Computed values

r²SCAN+rVV10 run on Lu2IrNi3 (R-3m) finished: volume = 14.9 Å³/atom
PET-MAD-S 1.6 (machine-learned potential) run on Na2Mg2AsSb (P4mm) (remark: without LO-TO splitting) finished: highest zone-center phonon = 297 cm-1
r2SCAN run on TiRhNi2 (I4/mmm) finished: density = 8.975 g/cm³, mean distance to the nearest neighbour = 2.553 Å, lattice constant a = 3.610 Å, lattice constant c = 7.612 Å, mean distance from the Ni site to its 12 nearest neighbours = 2.600 Å
WC run on wurtzite indium phosphide, +1.5% [1-100] uniaxial strain finished: computed smallest direct gap = 0.444 eV [expt.: InP (P63mc): band gap = 1.42 eV (nanostructure, 300 K, photoluminescence)]
DD-RSH-CAM run on rhombohedral zinc indium sulfide (R3m) finished: computed band gap = 1.52 eV [expt.: band gap = 2.86 eV (300 K, direct, allowed, optical)]
HSE06 run on antifluorite rubidium oxide finished: computed band gap = 2.68 eV
GW (G0W0 from r²SCAN) run on NaBaLaBr6 (P3) finished: computed band gap = 6.41 eV
HSE06 run on ZrMoCN (P31m) finished: density of states within about 0.4 eV of the Fermi level = 0.363 states/eV per atom
r2SCAN run on Rb2Cu2HfS4 (C222) finished: lowest optical phonon at the zone centre (negative if imaginary) = 52.36 cm⁻¹
optB88-vdW run on Pd3HfSe5 (R3) finished: density of states within about 0.2 eV of the Fermi level = 0.265 states/eV per atom
rVV10 run on Zr3TiTe8 (R-3m) finished: volume = 31.5 Å³/atom
PBEsol run on Pb3Zr2SnO9 (P3m1), lattice fixed to that of Pb3Zr2TiO9 finished: computed band gap = 2.93 eV
MS0 run on InAl3P2SbAs (Amm2) finished: electron effective mass = 0.30 m_e
r2SCAN run on Li2Be2PAs (P4mm) finished: computed band gap = 1.45 eV
HSE06 run on Pt2Cl5F3 (Cm) (remark: without LO-TO splitting) finished: highest zone-center phonon = 667 cm-1
optB88-vdW run on K2NaCaF6 (Fm-3m), at 6 GPa finished: density of states within about 0.2 eV of the Fermi level = 1.794 states/eV per atom
HSE12s run on ordered Si0.5Ge0.125Sn0.375 (P2), uniaxial strain ∥ [001]: +2.4%, transverse dimensions constant finished: energy relative to the unstrained cell = 5.230 meV/atom, uniaxial stress, positive in tension = 2.720 GPa
PET-OMat-S (machine-learned potential) run on CoCuSn4 (P4/mmm) finished: lowest optical phonon at the zone centre (negative if imaginary) = 45.79 cm⁻¹
MS0 run on CaAg2GeS4 (I222) finished: formation energy = -0.74 eV/atom
r2SCAN run on MgZn2In2O6 (R3m), +1% biaxial strain in the (11-20) plane finished: energy relative to the unstrained cell = 1.470 meV/atom, mean in-plane stress, positive in tension = 1.861 GPa
r2SCAN run on HgGaAlS3Se (P1), -2% biaxial strain in the (010) plane finished: longest distance from Hg to its first shell of neighbours = 2.634 Å, strain normal to the (010) plane = 1.768 %
PET-OMat-S (machine-learned potential) run on SbNO (Cc), (001) plane strained biaxially by -0.5% finished: lowest optical phonon at the zone centre (negative if imaginary) = 144.1 cm⁻¹
HSEsol run on MgCdZnO3 (R3m) finished: electron effective mass = 0.28 m_e
HLE16 run on Mg2ZrO4 (Imma) finished: mean electronic relative permittivity = 3.215, long-wavelength refractive index (mean over directions) = 1.793
rVV10 run on BrI (Cmcm) finished: lattice constant a = 7.042 Å, lattice constant b = 4.657 Å, lattice constant c = 8.954 Å, density = 4.678 g/cm³, mean distance to the nearest neighbour = 2.813 Å, mean distance from I to its 2 nearest neighbours = 2.813 Å [expt.: BrI (orthorhombic, Cmc21): density = 4.416 g/cm³ (279 K)]
MS-B86bl run on Sc3PdGa5 (P-62m) finished: volume = 17.5 Å³/atom
PET-OMAD-S (machine-learned potential) run on PbSnSe2 (P4/mmm), (001) plane strained biaxially by -1.6% finished: lowest optical phonon at the zone centre (negative if imaginary) = -45.13 cm⁻¹
PBEsol run on K2AgSbO4 (I-4) (remark: without LO-TO splitting) finished: highest zone-center phonon = 662 cm-1
r2SCAN run on Rh2In3 (P-3m1) finished: lowest optical phonon at the zone centre (negative if imaginary) = 104.7 cm⁻¹
MS2 run on WVS3Se (P3m1) finished: density of states within about 0.2 eV of the Fermi level = 0.219 states/eV per atom, spin polarisation near the Fermi level = -65.39 %, largest spin moment on one atom = 0.932 μB
PBEsol run on LiInO2 (R3m) finished: formation energy = -1.72 eV/atom
r2SCAN run on MnFeSn2 (Fm-3m) finished: lowest optical phonon at the zone centre (negative if imaginary) = -46.05 cm⁻¹